crystal & space group & system & theory & remark & result & expt. \\
\hline
naphthalene (C10H8) & - & - & r²SCAN+D3(BJ) & doubtful & directional harmonic mean hole mass ⟨1/m_h*⟩⁻¹ 2.554 m0 & - \\
LiLu2NbO6 & P21/c & (010) plane strained biaxially by +1.6% & r²SCAN+SOC & doubtful & directional harmonic mean hole mass ⟨1/m_h*⟩⁻¹ 2.791 m0 & - \\
KAu2P & I-42d & (001) plane strained biaxially by +1.5% & vdW-DF-C09 & - & directional harmonic mean hole mass ⟨1/m_h*⟩⁻¹ 0.362 m0 & - \\
SrAu2GeS2Se2 & P21212 & - & PBEsol & - & directional harmonic mean hole mass ⟨1/m_h*⟩⁻¹ 0.469 m0 & - \\
antimony trioxide & P63mc & at 4 GPa & MS-B86bl & - & directional harmonic mean hole mass ⟨1/m_h*⟩⁻¹ 0.842 m0 & - \\
Ag3AlGa2S6 & P31c & under uniaxial strain of +0.8% in the [11-20] direction & SG4 & doubtful & directional harmonic mean hole mass ⟨1/m_h*⟩⁻¹ 0.586 m0 & - \\
strontium hafnate & Cmcm & - & EV93 & doubtful & directional harmonic mean hole mass ⟨1/m_h*⟩⁻¹ 1.887 m0 & - \\
α-SnSe & Pnma & +1.2% shear strain between [100] and [010] & r²SCAN+rVV10 & - & directional harmonic mean hole mass ⟨1/m_h*⟩⁻¹ 0.316 m0; median photon energy of the optical transitions 3.129 eV; E_strained − E_unstrained 0.200 meV/atom; τ 0.196 GPa & unstrained SnSe (orthorhombic, Pnma): hole mass 0.15 m_e (density-of-states) \\
NiPtF6 & R-3 & - & HISS & doubtful & directional harmonic mean hole mass ⟨1/m_h*⟩⁻¹ 3.906 m0 & - \\
MgBePb4S6 & Cm & - & PBEsol & - & directional harmonic mean hole mass ⟨1/m_h*⟩⁻¹ 0.515 m0 & - \\
Cs2GeClBr3 & Immm & -3% biaxial strain in the (001) plane, other dimensions held & vdW-DF-C09 & - & directional harmonic mean hole mass ⟨1/m_h*⟩⁻¹ 0.148 m0 & - \\
Na2LiCu3C6 & R32 & on the lattice of Na2LiAu3C6 & r2SCAN & doubtful & directional harmonic mean hole mass ⟨1/m_h*⟩⁻¹ 1.905 m0 & - \\
K4NiPtSe4 & Cm & - & PBEsol & doubtful & directional harmonic mean hole mass ⟨1/m_h*⟩⁻¹ 4.707 m0 & - \\
zinc diphosphide & Pna21 & at 20 GPa & PBEsol & - & directional harmonic mean hole mass ⟨1/m_h*⟩⁻¹ 0.338 m0 & ZnP2 (P21/c) at ambient pressure: hole mass 4.27 m_e (along a, exciton reflectivity and transmission spectra) \\
CaAu2GeS2Se2 & C2 & +2.4% biaxial strain in the (100) plane & r²SCAN+D3(BJ) & - & directional harmonic mean hole mass ⟨1/m_h*⟩⁻¹ 0.597 m0; E_strained − E_unstrained 3.819 meV/atom; ⟨σ_∥⟩ (tension positive) 1.068 GPa & - \\
RbK4AuAs2 & R-3m & - & HSE06 & doubtful & directional harmonic mean hole mass ⟨1/m_h*⟩⁻¹ 0.861 m0 & - \\
ZnAg2C2O6 & P-3 & - & r²SCAN+rVV10 & doubtful & directional harmonic mean hole mass ⟨1/m_h*⟩⁻¹ 2.052 m0 & - \\
C30H20 & P-1 & at 2 GPa & HISS & doubtful & directional harmonic mean hole mass ⟨1/m_h*⟩⁻¹ 5.045 m0 & - \\
C14H18Br2At2N2 & P-1 & uniaxially strained by +1.5% along [100], zero transverse strain & r2SCAN & doubtful & directional harmonic mean hole mass ⟨1/m_h*⟩⁻¹ 3.954 m0 & - \\
2H-CuAlO2 & P63/mmc & +1.6% uniaxial strain along [11-20] & PBEsol & doubtful & directional harmonic mean hole mass ⟨1/m_h*⟩⁻¹ 6.042 m0 & unstrained CuAlO2 (delafossite 3R, R-3m): hole mass 0.6 m_e (single crystal, in the basal plane, 300 K, ARPES) \\
PbGe2SeTe2 & Immm & - & PBEsol & doubtful: the gap is so narrow that the bands may be inverted & directional harmonic mean hole mass ⟨1/m_h*⟩⁻¹ 0.058 m0 & - \\
Al4PAsBiSb & Pm & - & mBJ & - & directional harmonic mean hole mass ⟨1/m_h*⟩⁻¹ 0.216 m0 & - \\
lithium aluminum selenide & I-42d & - & PBEsol & - & directional harmonic mean hole mass ⟨1/m_h*⟩⁻¹ 0.536 m0 & - \\
Li2MgSiS4 & I-4 & (001) plane strained biaxially by +2% & r2SCAN & doubtful & directional harmonic mean hole mass ⟨1/m_h*⟩⁻¹ 1.286 m0 & - \\
Mg4ZnCdS6 & C2 & - & r2SCAN & - & directional harmonic mean hole mass ⟨1/m_h*⟩⁻¹ 0.513 m0; median photon energy of the optical transitions 6.647 eV & - \\
cadmium sulfide & R3m & at 4.5 GPa & PBEsol & - & directional harmonic mean hole mass ⟨1/m_h*⟩⁻¹ 0.330 m0 & CdS (wurtzite, P63mc) at ambient pressure: hole mass 0.8 m_e \\
ordered In0.5Ga0.5P & P3m1 & (0001) plane strained biaxially by -1.5% & GLLB-SC & - & directional harmonic mean hole mass ⟨1/m_h*⟩⁻¹ 0.303 m0 & - \\
Zn3STe2 & P3m1 & - & PBEsol+D3 & - & directional harmonic mean hole mass ⟨1/m_h*⟩⁻¹ 0.247 m0 & - \\
corundum-type Mg4Ta2O9 & - & - & r2SCAN & doubtful & directional harmonic mean hole mass ⟨1/m_h*⟩⁻¹ 2.757 m0 & - \\
Te2O2SeS & Pm & - & r2SCAN & - & directional harmonic mean hole mass ⟨1/m_h*⟩⁻¹ 0.860 m0 & - \\
ScGaBr6 & Fm-3m & - & mTASK & doubtful & directional harmonic mean hole mass ⟨1/m_h*⟩⁻¹ 1.144 m0 & - \\
CdZn3S2Se2 & Cmm2 & on the lattice of PbZn3S2Se2 & HLE17 & - & directional harmonic mean hole mass ⟨1/m_h*⟩⁻¹ 0.502 m0 & - \\